Computed values

Compound; Space group; measured; Method; Remark; Result
NbFe2B4; Immm; -; DFT (r2SCAN); -; "highest magnetic moment on any atom 2.01 μB; magnetization 0.00 T; absolute spin polarisation at the Fermi level 0.00 %; energy by which FM order is favored over the best competing order -53 meV per magnetic atom"
Ca14CuHgO16; Pmmm; -; r2SCAN+U; -; "highest magnetic moment on any atom 0.64 μB; magnetization 0.00 T; energy by which FM order is favored over the best competing order -10 meV per magnetic atom"
Ni3Cu5; R-3m; -; DFT (r2SCAN); the magnetic order is undecided; "highest magnetic moment on any atom 0.82 μB; magnetization 0.26 T; absolute spin polarisation at the Fermi level 44 %; energy by which FM order is favored over the best competing order 1 meV per magnetic atom"
inverse trirutile Cr2TeO6; -; ordered moment 2.45 μB (for Cr, at 4.2 K, by neutron diffraction); r2SCAN+U; -; "highest magnetic moment on any atom 2.40 μB; magnetization 0.00 T; energy by which FM order is favored over the best competing order -25 meV per magnetic atom"